Calculations on Mg₂NbN₃ in Cmc2₁ with r2SCAN yield an incompressibility of 125 GPa.
With r2SCAN+rVV10, we obtain for CuMnInTe₃ in Cm an incompressibility of 48 GPa.
Calculations on LaNiAgSn2 in P4/nmm with r2SCAN yield an incompressibility of 89 GPa.
With r2SCAN+U, we obtain for Bi4FeAl7O18 in P2 an incompressibility of 116 GPa.
With r2SCAN, we obtain for Au₂HfAl in P6₃/mmc an incompressibility of 156 GPa.
With r2SCAN, we obtain for La2PdGa10 in I4/mmm an incompressibility of 81 GPa.
With r2SCAN, we obtain for YPt in Cmcm an incompressibility of 110 GPa.
Calculations on Ti₂VSn in P4/mmm with r2SCAN yield an incompressibility of 112 GPa.
With r2SCAN, we obtain for CaMg2Cu in Cmcm an incompressibility of 41 GPa.
With r2SCAN, we obtain for YAuGa in Imm2 an incompressibility of 100 GPa.
Calculations on beta-ZrNI with r2SCAN+rVV10 yield an incompressibility of 51 GPa.
With r2SCAN, we obtain for Pd₆CuAg₂ in C2/m an incompressibility of 159 GPa.
Calculations on BaWTeO₅F₂ in P2₁/c with r2SCAN yield an incompressibility of 44 GPa.
Calculations on Ca₅Zn₂Al in I4/mcm with r2SCAN yield an incompressibility of 31 GPa.
With r2SCAN, we obtain for post-perovskite MgGeO3 in Cmcm an incompressibility of 189 GPa. In the lab, MgGeO3 (R-3) shows a bulk modulus of 180 GPa (single crystal, high-pressure single-crystal X-ray diffraction).
Calculations on SrZn4Si3 in P4/mmm with r2SCAN yield an incompressibility of 76 GPa.
Calculations on Eu₃Ni₄Ga₄ in I4̄3m with r2SCAN yield an incompressibility of 86 GPa.
With r2SCAN, we obtain for Cu₂HfGa in P6₃/mmc an incompressibility of 148 GPa.
Calculations on C₁₆H₁₀ClN₃O₂Zn in P2₁/m with r2SCAN+rVV10 yield an incompressibility of 26 GPa.
Calculations on BaMn₂(PO₄)₂ in R3̄ with r2SCAN+U yield an incompressibility of 72 GPa.
Calculations on MgPdCuSi in F4̄3m with r2SCAN yield an incompressibility of 129 GPa.
With r2SCAN, we obtain for MgZn₁₁Al in C2/m an incompressibility of 83 GPa.
With r2SCAN, we obtain for Pt₄Zn₃Ga in I4/mmm an incompressibility of 199 GPa.
Calculations on Ba₆Te₃Se₂S in C2/m with r2SCAN+rVV10 yield an incompressibility of 37 GPa.
With r2SCAN, we obtain for Ge2OF5 in C2/m an incompressibility of 82 GPa.
With r2SCAN+rVV10, we obtain for Ag₃BiSe₃ in R3̄ an incompressibility of 38 GPa.
Calculations on SrAl₇ in Fm3̄m with r2SCAN yield an incompressibility of 62 GPa.
Calculations on CrPdPt₂ in P4/mmm with r2SCAN yield an incompressibility of 209 GPa.
Calculations on CaSn₃S₄ in Cmmm with r2SCAN yield an incompressibility of 59 GPa.
Calculations on BiMgO₃ in P2₁/c with r2SCAN yield an incompressibility of 140 GPa.
Calculations on ZnGaAlO4 in Imma with r2SCAN yield an incompressibility of 204 GPa.
Calculations on BaSi₆ in Im3̄m with r2SCAN yield an incompressibility of 77 GPa.